Calculated properties

L10 NiFe (P4/mmm, tetragonal) (biaxially strained by +1% in the (001) plane) was studied in PW91, where its density of states N(E) averaged over approximately EF ± 0.2 eV equals 0.624 states/eV per atom, its average vF equals 4.660 10⁵ m/s, its degree of spin polarisation around EF equals -38.43 % and its max. atomic spin moment ms equals 2.620 μ_B. When unstrained NiFe (alloy, Fm-3m) is measured, the ordered moment is 2.6 μB (for Fe, neutron diffuse scattering).